DFT results

gamma-Si3N4 (space group Fd-3m)
functional: r2SCAN with independent particles and HSE06's gap, at long wavelengths
long-wave birefringence by independent particles: 0.000
long-wave refractive index by independent particles: 2.15
measured: Si3N4 (phase not stated): refractive index = 2.04 (at 500 nm, 298 K)

MnIn2F6 (space group P-1)
functional: r2SCAN+rVV10 with independent particles and HSE06's gap, at long wavelengths
long-wave birefringence by independent particles: 0.147
long-wave refractive index by independent particles: 1.72

Co<sub>3</sub>Cu<sub>3</sub>O<sub>12</sub>Te<sub>2</sub> (space group I2<sub>1</sub>3, cubic)
functional: r2SCAN+U with independent particles and r2SCAN+U's gap, at long wavelengths
long-wave birefringence by independent particles: 0.011
long-wave refractive index by independent particles: 2.20

Ca6SnO8 (space group Fm-3m)
functional: r2SCAN with independent particles and HSE06's gap, at long wavelengths
long-wave birefringence by independent particles: 0.000
long-wave refractive index by independent particles: 1.79

scheelite-type calcium molybdate (space group I4<sub>1</sub>/a, tetragonal)
functional: r2SCAN with independent particles and HSE06's gap, at long wavelengths
long-wave birefringence by independent particles: 0.058
long-wave refractive index by independent particles: 2.03
measured: size of the birefringence = 0.011 (powellite, at 589 nm), refractive index = 1.974 (powellite, tetragonal, at 589 nm)

AlCu<sub>2</sub>GaS<sub>2</sub>Se<sub>2</sub> (space group C2, monoclinic)
functional: an independent-particle absorption spectrum (r2SCAN, shifted to HSE06's gap)
long-wave birefringence by independent particles: 0.010
spread of the onset of absorption between polarisations: 0.19 eV
long-wave refractive index by independent particles: 2.57
electronic permittivity by independent particles: 6.61
computed height of the onset of absorption above the band gap: 0.10 eV

Mg<sub>4</sub>O<sub>9</sub>W<sub>2</sub> (space group C2/c, monoclinic)
functional: r2SCAN+U with independent particles and r2SCAN+U's gap, at long wavelengths
long-wave birefringence by independent particles: 0.044
long-wave refractive index by independent particles: 2.06

BaAu2GeSe4 (space group I222)
functional: r2SCAN with independent particles and HSE06's gap, at long wavelengths
long-wave birefringence by independent particles: 0.218
long-wave refractive index by independent particles: 2.63

Ac<sub>3</sub>O<sub>6</sub>Tl (space group Cmc2<sub>1</sub>, orthorhombic)
functional: r2SCAN with independent particles and HSE06's gap, at long wavelengths
long-wave birefringence by independent particles: 0.111
long-wave refractive index by independent particles: 2.04

SrYScTe4 (space group Pnma)
functional: r2SCAN with independent particles and HSE06's gap, at long wavelengths
long-wave birefringence by independent particles: 0.071
long-wave refractive index by independent particles: 2.85

CuNdTe<sub>2</sub> (space group P2<sub>1</sub>/c, monoclinic)
functional: r2SCAN with independent particles and HSE06's gap, at long wavelengths
long-wave birefringence by independent particles: 0.212
long-wave refractive index by independent particles: 3.37

B<sub>4</sub>Ga<sub>8</sub>O<sub>18</sub> (space group Cm, monoclinic)
functional: r2SCAN with independent particles and HSE06's gap, at long wavelengths
long-wave birefringence by independent particles: 0.042
long-wave refractive index by independent particles: 1.68

orthorhombic CaGe<sub>2</sub>O<sub>5</sub>
functional: r2SCAN with independent particles and HSE06's gap, at long wavelengths
long-wave birefringence by independent particles: 0.064
long-wave refractive index by independent particles: 1.85

CuGdKO<sub>3</sub> (space group C2/m, monoclinic)
functional: r2SCAN+U with independent particles and r2SCAN+U's gap, at long wavelengths
long-wave birefringence by independent particles: 0.562
long-wave refractive index by independent particles: 2.23

B<sub>2</sub>GeMgO<sub>6</sub> (space group R-3, rhombohedral)
functional: r2SCAN with independent particles and HSE06's gap, at long wavelengths
long-wave birefringence by independent particles: 0.080
long-wave refractive index by independent particles: 1.74

vanadium monoxide (space group Pmmn, orthorhombic)
functional: r2SCAN+U with independent particles and r2SCAN+U's gap, at long wavelengths
long-wave birefringence by independent particles: 0.116
long-wave refractive index by independent particles: 2.41

Sn<sub>3</sub>SrTe<sub>4</sub> (space group R-3m, rhombohedral)
functional: r2SCAN+rVV10 with independent particles and HSE06's gap, at long wavelengths
long-wave birefringence by independent particles: 0.334
long-wave refractive index by independent particles: 4.46

O<sub>4</sub>ScY (space group Cm, monoclinic)
functional: r2SCAN with independent particles and HSE06's gap, at long wavelengths
long-wave birefringence by independent particles: 0.140
long-wave refractive index by independent particles: 1.96

bunsenite (nickel(II) oxide)
functional: r2SCAN+U with independent particles and r2SCAN+U's gap, at long wavelengths
long-wave birefringence by independent particles: 0.002
long-wave refractive index by independent particles: 2.31
measured: size of the birefringence = 0.003 (at 590 nm, thin layer, single antiferromagnetic domain below Néel temperature, optic axis [111], approximate), refractive index = 2.37 (at 671 nm)

BiLuO<sub>3</sub> (space group R3c, rhombohedral)
functional: r2SCAN with independent particles and HSE06's gap, at long wavelengths
long-wave birefringence by independent particles: 0.012
long-wave refractive index by independent particles: 2.14

MgN<sub>2</sub>Zr (space group I4<sub>1</sub>/amd, tetragonal)
functional: r2SCAN with independent particles and HSE06's gap, at long wavelengths
long-wave birefringence by independent particles: 0.044
long-wave refractive index by independent particles: 2.70

orthorhombic calcium manganite
functional: r2SCAN with independent particles and HSE06's gap, at long wavelengths
long-wave birefringence by independent particles: 0.014
long-wave refractive index by independent particles: 2.59

Cu<sub>3</sub>FeNa<sub>4</sub>O<sub>8</sub> (space group R-3m, rhombohedral)
functional: r2SCAN+U with independent particles and r2SCAN+U's gap, at long wavelengths
long-wave birefringence by independent particles: 0.511
long-wave refractive index by independent particles: 2.67

AlCa<sub>2</sub>NbO<sub>6</sub> (space group P2<sub>1</sub>/c, monoclinic)
functional: r2SCAN with independent particles and HSE06's gap, at long wavelengths
long-wave birefringence by independent particles: 0.011
long-wave refractive index by independent particles: 2.03

CuIn<sub>2</sub>LiTe<sub>4</sub> (space group I-4, tetragonal)
functional: r2SCAN with independent particles and HSE06's gap, at long wavelengths
long-wave birefringence by independent particles: 0.050
long-wave refractive index by independent particles: 2.82

ZrSnO4 (space group P2/c)
functional: r2SCAN with independent particles and HSE06's gap, at long wavelengths
long-wave birefringence by independent particles: 0.060
long-wave refractive index by independent particles: 2.01

InAlS2 (space group P3m1)
functional: r2SCAN with independent particles and HSE06's gap, at long wavelengths
long-wave birefringence by independent particles: 0.195
long-wave refractive index by independent particles: 2.62

Ga<sub>2</sub>SiTe (space group I-42d, tetragonal)
functional: r2SCAN+rVV10 with independent particles and HSE06's gap, at long wavelengths
long-wave birefringence by independent particles: 0.033
long-wave refractive index by independent particles: 3.38

HfN<sub>4</sub>Zr<sub>2</sub> (space group Pnma, orthorhombic)
functional: r2SCAN with independent particles and HSE06's gap, at long wavelengths
long-wave birefringence by independent particles: 0.143
long-wave refractive index by independent particles: 2.92

BeGeP<sub>2</sub> (space group I-42d, tetragonal)
functional: r2SCAN with independent particles and HSE06's gap, at long wavelengths
long-wave birefringence by independent particles: 0.034
long-wave refractive index by independent particles: 3.04

cubic antiperovskite Mg<sub>3</sub>NSb
functional: an independent-particle absorption spectrum (r2SCAN+rVV10, shifted to G0W0's gap)
long-wave birefringence by independent particles: 0.000
spread of the onset of absorption between polarisations: 0.00 eV
long-wave refractive index by independent particles: 3.08
electronic permittivity by independent particles: 9.51
computed height of the onset of absorption above the band gap: 0.11 eV

Sr2GaTaO6 (space group I4/m)
functional: r2SCAN with independent particles and HSE06's gap, at long wavelengths
long-wave birefringence by independent particles: 0.007
long-wave refractive index by independent particles: 1.99